Calculated properties

* 1T-TiTe2 (space group P-3m1): vdW-DF3-opt2 mean atomic volume 26.3 Å3/atom; vs measured: volume 26.76 Å³/atom (diffraction)
* AgAlSnS₄ (space group Imma): r²SCAN+rVV10 mean atomic volume 20.4 Å3/atom